{"formula": "Cs2CaPuCl6", "sg": "Fm-3m", "xc": "r2SCAN+rVV10", "magnetisation [T]": 0.21}
{"formula": "Ba2VS3F2", "sg": "Pnma", "xc": "r²SCAN", "magnetisation [T]": 0.063}
{"formula": "CsCaNpBr6", "sg": "P-31c", "xc": "r2SCAN+rVV10", "magnetisation [T]": 0.13}
{"formula": "CaAc2NpO6", "sg": "P2_1/c", "xc": "r2SCAN+U", "magnetisation [T]": 0.21}
{"formula": "ZnCrO3", "sg": "C2/c", "xc": "r2SCAN+U", "magnetisation [T]": 0.44}
{"formula": "SrEuO(BO3)", "sg": "Pnma", "xc": "r²SCAN", "magnetisation [T]": 0.70}
{"formula": "MnPtSbO6", "sg": "C2/c", "xc": "r2SCAN+U", "magnetisation [T]": 0.47}
{"formula": "RbNp2SbS8", "sg": "Cm", "xc": "r2SCAN+rVV10", "magnetisation [T]": 0.23}
{"formula": "Cs3Pu4Cl12", "sg": "Im-3", "xc": "r2SCAN+U", "magnetisation [T]": 0.38, "spin polarisation at Fermi level [%]": 100}
{"formula": "EuAl2Si2O8", "sg": "P-3c1", "xc": "r²SCAN", "magnetisation [T]": 0.46}
{"formula": "KGdP2O7·2H2O", "sg": "P21/c", "xc": "r²SCAN", "magnetisation [T]": 0.39}
{"formula": "Mg6ZnCrO8", "sg": "P4/mmm", "xc": "r2SCAN+U", "magnetisation [T]": 0.30, "spin polarisation at Fermi level [%]": 87}
{"formula": "Li2CdNpF8", "sg": "I-4", "xc": "r2SCAN+U", "magnetisation [T]": 0.24}
{"formula": "AgCr2O6", "sg": "P-1", "xc": "r2SCAN+U", "magnetisation [T]": 0.087}
{"formula": "CoCrGeO6", "sg": "P4_2nm", "xc": "r2SCAN+U", "magnetisation [T]": 0.14, "spin polarisation at Fermi level [%]": 100}
{"formula": "Sc3Mg", "sg": "P4/mmm", "xc": "r²SCAN", "magnetisation [T]": 0.24, "spin polarisation at Fermi level [%]": 10}
{"formula": "RbCr2Se4", "sg": "C2/m", "xc": "r2SCAN+rVV10", "magnetisation [T]": 0.34, "spin polarisation at Fermi level [%]": 67}
{"formula": "FeNi", "sg": "C2/m", "xc": "r²SCAN", "magnetisation [T]": 1.84, "spin polarisation at Fermi level [%]": -64, "measured": "FeNi (Fm-3m): saturation magnetisation 1.596 T (298 K)"}
{"formula": "Ni3Pt2Cu2", "sg": "C2/m", "xc": "r²SCAN", "magnetisation [T]": 0.35, "spin polarisation at Fermi level [%]": -69}
{"formula": "C14 ZrFe2", "sg": "P63/mmc", "xc": "r²SCAN", "magnetisation [T]": 0.95, "spin polarisation at Fermi level [%]": 14, "measured": "ZrFe2 (Fd-3m): net moment 1.05 μB/atom (at 4.2 K)"}
{"formula": "KCaCu2Cl6", "sg": "P-1", "xc": "r2SCAN+rVV10", "magnetisation [T]": 0.043, "spin polarisation at Fermi level [%]": -100}
{"formula": "azurite (Cu3(CO3)2(OH)2)", "xc": "r²SCAN", "magnetisation [T]": 0.077}
{"formula": "Ta3Te2S4", "sg": "P3m1", "xc": "r2SCAN+rVV10", "magnetisation [T]": 0.026, "spin polarisation at Fermi level [%]": -55}
{"formula": "NiPt2Ag", "sg": "R-3m", "xc": "r²SCAN", "magnetisation [T]": 0.28, "spin polarisation at Fermi level [%]": -43}